How well do first-principles methods describe MgNi (P4/mmm)?

Lattice constant a
- expt.: 2.997 Å
- calculated, GGA-PBEsol: 3.051 Å
- calculated, r²SCAN: 2.932 Å

Lattice constant c
- expt.: 3.166 Å
- calculated, GGA-PBEsol: 2.93 Å
- calculated, r²SCAN: 3.161 Å